In experiments on CuSe (P63/mmc), the formation enthalpy is -39.5 kJ/mol (298 K). When klockmannite CuSe (P63/mmc) is calculated with MACE-MPA-0 (machine-learned potential), the formation energy is -0.13 eV per atom.
We ran PBEsol on InPbRbP2 (P-4m2) and found that its DOS near EF (about ±0.2 eV) is 0.327 states/eV per atom.
When InGaSb2 (R-3m) is calculated with vdW-DF-cx, the cell volume per atom is 26.2 Å³ per atom.
We ran PBEsol on MgZnSn2O6 (R3) (at 8 GPa) and found that its lattice parameter along the a axis is 5.232 angstrom, its unit-cell edge length c is 13.78 angstrom, its density ρ is 6.455 g/cm^3, its mean NN distance is 2.010 angstrom, its shortest bond length from Mg to its first coordination sphere is 2.014 angstrom and its maximum first-shell Mg–neighbour separation r_max is 2.133 angstrom.
When W6Nb (Fmmm) (uniaxial strain ε = -3% along [100]) is calculated with PBEsol, the maximum first-shell W–neighbour separation r_max is 3.243 angstrom and the average lateral strain is 0.842 %.
We ran r2SCAN on NiCoSi2 (Pmc2_1) (external pressure of 12 GPa) and found that its theoretical energy band gap is 0.00 eV.
When AlInSc3N5 (R3m) is calculated with PET-OMat-S (machine-learned potential), the lowest zone-center optical phonon frequency (negative if imaginary) is 94.68 cm⁻¹.
We ran PBE on Ga3NAs2 (P3m1) and found that its lowest zone-center optical phonon frequency (negative if imaginary) is 54.15 cm⁻¹.
We ran rev-vdW-DF2 on VWC2 (Pmm2) and found that its DOS near EF (about ±0.2 eV) is 0.750 states/eV per atom and its average band velocity magnitude at EF is 2.958 10⁵ m/s.
When Ir (Fm-3m) is measured, the volume is 14.15 Å³/atom (diffraction). When fcc iridium is calculated with PBE, the cell volume per atom is 14.5 Å³ per atom.
We ran PBEsol on Ta6GeSi (Pm-3) (remark: without LO-TO splitting) and found that its highest-frequency Γ mode without LO–TO splitting is 251 cm⁻¹.
Measurements on unstrained Cs2PdBr6 (Fm-3m) find a band gap of 1.6 eV. We ran HSEsol on cesium palladium(IV) bromide (Fm-3m) (cell parameters taken from Cs2PdI6) and found that its theoretical energy band gap is 1.91 eV.
When NbTiBa2O6 (P4/mmm) (uniaxial strain ε = +2% along [100]) is calculated with SevenNet-0 (machine-learned potential), the E_strain is 3.452 meV/atom and the σ_uniaxial (tensile > 0) is 3.920 GPa.
When Ni3Fe3C2 (C2) is calculated with PBEsol, the lattice parameter along the a axis is 7.806 angstrom, the unit-cell parameter b is 4.571 angstrom, the unit-cell edge length c is 4.306 angstrom, the density ρ is 7.948 g/cm^3, the mean NN distance is 1.877 angstrom and the β (conventional cell) is 90.33 degrees.
When Sn4CuAu3 (P2/m) (uniaxial strain ε = +1.5% along [001]) is calculated with r2SCAN, the DOS near EF (about ±0.2 eV) is 0.322 states/eV per atom, the E_strain is 0.549 meV/atom and the σ_uniaxial (tensile > 0) is 0.547 GPa.
We ran r2SCAN+D3(BJ) on Rh3YC (Pm-3m) (uniaxial strain ε = +1.5% along [111]) and found that its E_strain is 2.220 meV/atom and its σ_uniaxial (tensile > 0) is 3.380 GPa.